Calculated properties

Calculations on MoReS$_{8}$W$_{2}$ (Pmm2) (uniaxially strained by +0.75% along [100]) with GFN1-xTB (tight binding) (remark: doubtful: it relaxed to a cell whose proportions differ from the given one's by over 8%) yield a density of states N(E) averaged over approximately E$_{F}$ ± 0.4 eV of 0.213 states/eV per atom, a total energy per atom referenced to zero strain of 0.299 meV atom⁻¹ and a uniaxial stress (+ tensile, − compressive) of 0.885 GPa.
With SevenNet-l3i5 (machine-learned potential), we obtain for GeHf$_{2}$O$_{6}$ (C2) ((100) plane strained biaxially by +3.6%) an average volume per atom of 22.5 Å³ per atom.
Calculations on B$_{2}$Ba$_{2}$CaO$_{6}$ (C2/m) ((001) plane strained biaxially by -1%) with HSEsol yield a calculated energy band gap of 5.74 eV.
With RPBE, we obtain for CLi$_{4}$OTe$_{6}$ (P-62m) a calculated energy band gap of 0.00 eV.
Calculations on WVSe4 (P-6m2) (-1.5% uniaxial strain along [1-100]) with PBE+D3(BJ) yield an average volume per atom of 19.4 Å³ per atom.
Calculations on LaAlTa2O8 (C2) with DFT-r2SCAN yield a calculated E$_{g}$ (direct) of 4.028 eV.
Calculations on Al$_{2}$GaSb$_{3}$ (I-4m2) (uniaxially strained by -1% along [001]) with DFT-PBE (remark: without LO-TO splitting) yield a highest Γ-point phonon frequency of 326 1/cm.
With DFT-HSE06, we obtain for orthorhombic LaScO3 (Pnma) (+4.5% uniaxial strain along [100]) a calculated E$_{g}$ (direct) of 5.735 eV. Measurements on unstrained LaScO3 (Pnma) find a band gap of 6.0 eV (onset of optical conductivity).
With PET-OMat-S (machine-learned potential), we obtain for Cu$_{2}$O$_{7}$V$_{2}$ (C2/m) (remark: without LO-TO splitting) a highest Γ-point phonon frequency of 881 1/cm.
With DFT-PBEsol, we obtain for Ba$_{3}$O$_{12}$PbSn$_{4}$ (Pmm2) an average volume per atom of 14.0 Å³ per atom.
With DFT-PBEsol, we obtain for Al$_{3}$Ga$_{2}$N$_{6}$Sc (P3m1) a m$_{e}$* of 0.98 m_e.
With DFT-r2SCAN, we obtain for ordered In$_{0.25}$Sc$_{0.75}$N (P-6m2) a calculated energy band gap of 1.67 eV.
With rev-vdW-DF2, we obtain for BrINi (R3m) a maximum spin magnetic moment on a single atom of 1.269 Bohr magnetons.
Calculations on ReSTe (P-6m2) with optB88-vdW yield a density of states N(E) averaged over approximately E$_{F}$ ± 0.2 eV of 0.859 states/eV per atom.
Calculations on GeSiN2O (Cm) (-1.5% biaxial strain in the (001) plane) with DFT-PBE yield a d$_{max}$ from N to its first coordination shell of 1.854 Å and a relative change in the (001) interplanar spacing of 0.843 %.
Calculations on AlB2-type B$_{2}$Zr (P6/mmm) with DFT-PBEsol yield a lowest optical-branch frequency at the BZ center (negative for an imaginary mode) of 461.9 1/cm.
Calculations on FeSi-type OsSi (P2$_{1}$3) with DFT-r2SCAN (remark: without LO-TO splitting) yield a highest Γ-point phonon frequency of 479 1/cm.
Calculations on PbCdTe2 (R-3m) with PET-OMat-S (machine-learned potential) yield an average volume per atom of 32.0 Å³ per atom.
With DFT-PBEsol, we obtain for hexagonal diamond Sn (P6$_{3}$/mmc) an average volume per atom of 34.6 Å³ per atom. In experiments on Sn (I41/amd), the volume is 27.06 Å³/atom (298 K, diffraction).
Calculations on CuInSSe (Pmm2) (-2.25% [100] uniaxial strain, lateral dimensions fixed) with DFT-PBEsol yield a lowest optical-branch frequency at the BZ center (negative for an imaginary mode) of 49.65 1/cm.
Calculations on ferroelectric LiO$_{3}$Ta (R3c) (+1.5% [11-20] uniaxial strain, lateral dimensions fixed) with DFT-PBE yield a lowest optical-branch frequency at the BZ center (negative for an imaginary mode) of 130.8 1/cm.
With DFT-r2SCAN, we obtain for AlAs$_{2}$B$_{3}$N$_{2}$ (P3m1) an E$_{form}$ of -0.25 eV atom⁻¹.
With MACE-MPA-0 (machine-learned potential), we obtain for ordered SnS$_{0.5}$Te$_{0.5}$ (P4/mmm) an average volume per atom of 29.1 Å³ per atom.
Calculations on B2 AlRh (at a pressure of 7.5 GPa) with DFT-r2SCAN yield an average volume per atom of 12.9 Å³ per atom.